Simulation summary

| compound | space group | system | expt. | theory | remark | computed minimum direct energy gap [eV] |
|---|---|---|---|---|---|---|
| pyrite-type ruthenium dioxide | - | - | - | HSEsol | - | 1.25 |
| α-CoI2 | P-3m1 | - | - | B3LYP | it relaxed far from the starting structure | 2.89 |
| InYBa2Te5 | Cmc2_1 | at the r2SCAN+rVV10 geometry | band gap = 1.36 eV (powder, diffuse reflectance) | PBE0 | - | 2.02 |
| Hg3Tl2S4 | C2/c | at the r2SCAN+rVV10 geometry | - | an optimally tuned hybrid with spin-orbit coupling | - | 2.35 |
| bismuth thiophosphate | Ibca | at the r2SCAN+rVV10 geometry | - | DD-r2SCANH with spin-orbit coupling | - | 2.08 |
| 2H-tin disulfide | P-3m1 | - | smallest direct gap = 2.88 eV (CdI2 type, single crystal, forbidden direct transitions, optical absorption) | HSE06, corrected for spin-orbit coupling | - | 2.78 |
| Li2SO4·H2O | P2_1 | - | - | PBE0 | - | 8.35 |
| senarmontite (antimony trioxide) | - | - | Sb2O3 (Pccn): band gap = 3.32 eV (powder, UV-Vis diffuse reflectance) | B3LYP | - | 5.14 |
| KZn4B3O9 | P2/c | based on the r2SCAN crystal structure | - | HISS | - | 5.74 |
| cubic zirconia | - | - | ZrO2 (monoclinic, P21/c): smallest direct gap = 5.3 eV (electron energy loss spectroscopy) | B3LYP | - | 5.66 |
| InGdBa2Se5 | Cmc2_1 | - | band gap = 2.24 eV (diffuse reflectance) | r2SCAN0 | - | 3.03 |
| xenotime holmium phosphate | - | - | - | DFT (LDA) | 4f levels left out | 6.27 |
| SrB6 | Pm-3m | - | band gap = 1.15 eV (cubic hexaboride, single crystal, ARPES) | HSEsol | - | 0.33 |
| tetragonal thallium monoselenide | - | - | smallest direct gap = 0.99 eV (in the basal plane, polarised optical measurement) | PBE0 | - | 1.89 |
| In2Li2GeS6 | Cc | based on the r2SCAN crystal structure | band gap = 3.45 eV | CAM-B3LYP | - | 5.88 |
| defect chalcopyrite HgIn2Te4 | I-4 | on the r2SCAN+rVV10 structure | band gap = 0.86 eV (defect chalcopyrite, 298 K, structure assignment uncertain) | TASK | - | 1.47 |
| Pb4B2O10S | P2_1/c | - | band gap = 4.03 eV (monoclinic) | r2SCAN0 | - | 5.41 |
| half-Heusler zirconium nickel tin | F-43m | based on the r2SCAN crystal structure | smallest direct gap = 1.0 eV (half-Heusler, single crystal, optical reflectivity with Kramers-Kronig analysis) | HSE06 with spin-orbit coupling | - | 1.08 |
| blue vitriol (CuSO4·5H2O) | - | - | - | r2SCAN+D3 | - | 1.63 |
| Sr-122 | I4/mmm | - | - | PBE0 | - | 1.32 |
| ZnEu2Ge2OS6 | P-42_1m | - | band gap = 2.35 eV (powder, diffuse reflectance) | r2SCAN+D3 | - | 0.18 |
| MoCeO4Cl | Pc | - | - | r2SCANh | - | 2.03 |
| cuprous chromite | R-3m | - | smallest direct gap = 3.24 eV (powder, 295 K, diffuse reflectance) | DFT-HSE06 | - | 3.53 |
| yellow-phase cesium tin iodide | - | at the r2SCAN+rVV10 geometry | - | mBJ | - | 2.64 |
| thorium oxyselenide | P4/nmm | based on the r2SCAN crystal structure | band gap = 1.65 eV (single crystal, single-crystal optical absorption) | HSE06 with spin-orbit coupling | - | 1.36 |
| ferroelectric tin thiohypodiphosphate | - | based on the r2SCAN crystal structure | - | QSGW with the vertex | - | 3.50 |
| potassium tetraborate | P-1 | - | - | r2SCAN0 | - | 7.76 |
| Sr2YbNbO6 | P21/c | - | - | r2SCAN+D3 | - | 1.07 |
| TlAgSe2 | P-31m | - | - | r2SCAN0 | it relaxed far from the starting structure | 0.76 |
| KAsSe2 | Cc | - | - | HSEsol | - | 2.41 |
| rock-salt barium oxide | - | based on the r2SCAN crystal structure | smallest direct gap = 3.98 eV (NaCl type, single crystal, 2 K, direct gap at X point) | r2SCAN0 | - | 4.27 |
| Ca2CuO3 | Immm | - | - | LAK | - | 1.74 |